Computed values

Formula  Symmetry  Case  Functional  Remark  Top optical phonon [cm⁻¹]  observed
TiIn2ZnO6  R3  -1.5% axial strain in the [0001] direction  r2SCAN meta-GGA  without LO-TO splitting  681  -
AlB7N8  P3m1  (0001)-plane biaxial strain: -0.5%  r2SCAN meta-GGA  without LO-TO splitting  1282  -
NiHf  P4/nmm  -  HISS  without LO-TO splitting  193  -
Rb2LiScF6  Fm-3m  -  r2SCAN meta-GGA  without LO-TO splitting  497  -
CdMnIn2F6  Fm-3m  fixed In2MnZnF6 cell  HSE06 hybrid DFT  without LO-TO splitting  553  -
D022 TiAl3  I4/mmm  -  PET-OMAD-S (machine-learned potential)  without LO-TO splitting  334  -
Mg4SSe2Te  Pmm2  -  HISS  without LO-TO splitting  354  -
NaH2SI  Pmma  -  DFT (PBEsol)  without LO-TO splitting  2392  -
MoTi2Hf  Immm  fixed HfTi2Cr cell  HSE06 hybrid DFT  without LO-TO splitting  281  -
AuYSe2  R-3m  -  r2SCAN meta-GGA  without LO-TO splitting  254  -
PtAg3  P4/mmm  -  PET-OMAD-S (machine-learned potential)  without LO-TO splitting  182  -
Sc2Se3  R-3m  -  optPBE-vdW  without LO-TO splitting  283  -
IrPdO4  Cmmm  +0.75% biaxial strain in the (001) plane  DFT (PBEsol)  without LO-TO splitting  707  -
ordered Cd0.5Hg0.5Te  P-4m2  at a pressure of 8 GPa  DFT-LDA  without LO-TO splitting  197  -
rock-salt AlP  Fm-3m  -  DFT (PBEsol)  without LO-TO splitting  248  AlP (F-43m): zone-centre TO phonon = 54.6 meV (300 K)
Ti2Nb2CN3  Pm  -  SevenNet-l3i5 (machine-learned potential)  without LO-TO splitting  695  -
Y2GeSi2  Immm  -  DFT (PBEsol)  without LO-TO splitting  399  -
MoV3Si2  Cmmm  -  PET-OMAD-S (machine-learned potential)  without LO-TO splitting  393  -
beta-GaSe  P63/mmc  at 0.5 GPa  r2SCAN+D3(BJ)  doubtful: the differences between the cells may be largely numerical noise or rounding; without LO-TO splitting  317  GaSe (hexagonal layered (beta), P63/mmc) at ambient pressure: highest zone-centre phonon = 306.4 cm⁻¹ (single crystal, Raman scattering)
TaVCu6Zn4  I4/mmm  at 10 GPa  DFT (PBEsol)  without LO-TO splitting  307  -
Cr2NbC2  R-3m  +1.5% axial strain in the [1-100] direction  r2SCAN meta-GGA  without LO-TO splitting  609  -
ZnPt3CaSr  R3m  +0.75% axial strain in the [1-100] direction  MACE-MPA-0 (machine-learned potential)  without LO-TO splitting  201  -
YAgAs  P63/mmc  -  PET-OMAD-S (machine-learned potential)  without LO-TO splitting  221  -
Ti2PtHfS8  P3m1  -  rVV10  without LO-TO splitting  342  -
Ni8V3Nb  Immm  -  r2SCAN meta-GGA  without LO-TO splitting  288  -
Ag2CsBr3  Immm  -  r2SCAN meta-GGA  without LO-TO splitting  147  -
VSi  Pnma  fixed TiSi cell  PET-OMAD-S (machine-learned potential)  without LO-TO splitting  416  -
Al4NAs3  Pmm2  on the lattice of Ga4NAs3  PET-OMat-S (machine-learned potential)  without LO-TO splitting  584  -
Bi3AuCu2Sr6  Immm  -  r2SCAN meta-GGA  without LO-TO splitting  129  -
BaMoF6  R-3  -  HSE06 hybrid DFT  without LO-TO splitting  634  -
Nb2Mn  I4/mmm  -  DFT (PBEsol)  without LO-TO splitting  261  -
SnZnHf4C2  P-6m2  -  DFT (PBEsol)  without LO-TO splitting  600  -